DFT results

r²SCAN's bands fitted to HSE06's (with spin-orbit coupling) gives Li6Hf2Zr5TiNi8In6Pb2 (Cm) (temperature: 300, bands: hse06, carriers: electrons, doping: 19) an E_CBM − E_VBM of the bands used (HSE06+SOC) of 0.62 eV.
HSE06 predicts that HfO4Ti (P21) has a computed energy gap of 4.32 eV. As measured, HfO4Ti (orthorhombic, Pbcn) has an optical gap of 3.42 eV (film, annealed, indirect allowed transition, XPS Hf:Ti 0.38:0.62, optical absorption).
r²SCAN+rVV10 predicts that GaInSe3 (P3m1) has a net spin moment of 0.00 μB/atom.
r2SCAN gives Ca4N3Y (R-3m) a net spin moment of 0.00 μB/atom.
r2SCAN gives Zn2TiGeN4 (I-4) a density of 5.47 g/cm3, a formation energy with respect to competing phases of 26 meV per atom and an E_coh of 4.51 eV/atom.
r²SCAN+rVV10 gives GeMo4Se8 (F-43m) a net spin moment of 0.00 μB/atom.
r2SCAN gives LaAl3C3 (P63/mmc) an E_form of -0.26 eV/atom.
r²SCAN+rVV10 gives GaI (Cmcm) a net spin moment of 0.00 μB/atom.
r²SCAN+rVV10 predicts that BaNbF7 (P21/m) has an E_form of -3.78 eV/atom.
r²SCAN+rVV10 predicts that InNO8Zn4 (P21) has a B0 of 50 GPa.
r²SCAN+rVV10 predicts that Pb12Bi2Se15 (R-3m) has a computed energy gap of 0.48 eV.
r²SCAN+rVV10 gives In2P4SnZn (I-42m) a density of 4.67 g/cm3, a formation energy with respect to competing phases of 8 meV per atom and an E_coh of 3.38 eV/atom.
r²SCANh gives Al5Ga6MgNb3O24 (Cm) a volume of 10.9 Å³ per atom.
r2SCAN gives the (101) surface of RuOsSi4 (Cmce) a surface energy per unit area of 1.71 J/m^2.
r²SCAN+rVV10 predicts that Br3HgIn2Se2 (P-1) has an E_form of -0.69 eV/atom.
r²SCANh gives BaPbTi2O6 (R3m) a net spin moment of 0.00 μB/atom.
r2SCAN predicts that Ge3O8Sn (Immm) has an E_form of -1.79 eV/atom.
r²SCAN+rVV10 gives Ga2Ge2S7 (Imm2) a B0 of 37 GPa.
Boltzmann equation in the hybrid HSE06 gives GeSiSn2 (I-42d) a HSE06 BTE fraction of phonon thermal conductivity arising from intermode tunneling at 300 K of 0.37 %, a maximum-to-minimum directional phonon thermal conductivity ratio at 300 K from HSE06 of 1.1, a smallest principal value of the lattice thermal conductivity tensor at 300 K (HSE06) of 59.8 W/(m K), an average frequency-normalised phonon broadening at 300 K at the HSE06 level of 0.4 % and an average κL at 300 K (HSE06, BTE) of 61.89 W/(m K).
SCAN gives Nb3O6Sc (P6322) a density of 5.80 g/cm3.
r²SCAN+rVV10 gives CaPb4Se5 (I4/mmm) an E_form of -0.99 eV/atom.
phonons alone in PBEsol, with the spins held in order, at 300 K gives Al3Fe4Ga (Pmmm) an electron mean free path due to electron-phonon scattering at 300 K of 4.8 nm and an electron-phonon resistivity ρe-ph at T = 300 K of 45.38 μΩ-cm.
r2SCAN gives Br2OSr2 (Ibam) a volume of 27.5 Å³ per atom.
r2SCAN predicts that SmNi2P2 (I4/mmm) has a density of 7.61 g/cm3, a formation energy with respect to competing phases of -15 meV per atom and a N(EF) of 0.32 per eV per atom.
Boltzmann equation in PET-MAD, on a structure that the potential relaxed and DFT didn't gives BiNaTe2 (Fd-3m) (temperature: 300) a τ_4ph⁻¹/τ_tot⁻¹ for heat-carrying phonons at T = 300 K (machine-learned potential, Boltzmann equation) of 12.3 %, a phonon MFP at 50% of cumulative κL at 300 K from the Boltzmann transport equation with an MLIP of 12.5 nm, a κph(300 K) along a from Boltzmann transport with a machine-learned force field of 0.89 W/(m K), a b-axis lattice thermal conductivity at 300 K (machine-learned interatomic potential, phonon BTE) of 0.89 W/(m K) and a c-axis lattice thermal conductivity at 300 K from the Boltzmann transport equation with a machine-learned potential of 0.89 W/(m K). Experimentally, BiNaTe2 (alloy, Fm-3m) has a thermal conductivity of 0.64 W/(m K) (300 K).
r²SCAN+rVV10 gives Br3S3TiZr2 (Pmmn) an E_form of -1.69 eV/atom.
r2SCAN gives Cl2O3Si2 (I213) a net spin moment of 0.00 μB/atom.
r2SCAN gives CSi (Pbca) a computed Eg (direct) of 3.40 eV. In the lab, CSi (3C, F-43m) shows a smallest direct gap of 6.0 eV (298 K).
r²SCAN+rVV10 predicts that BaBi4K3O12 (Im-3m) has a shear elastic modulus of 83 GPa and an E of 203 GPa.
r2SCAN gives AsCa2Cs2Mo2O12Rb (C2/c) an E_form of -2.40 eV/atom.
r2SCAN predicts that LiMgN4WY (P21/c) has a B0 of 89 GPa.
r2SCAN predicts that CoGa2Zn (P42/mnm) has a volume of 15.1 Å³ per atom.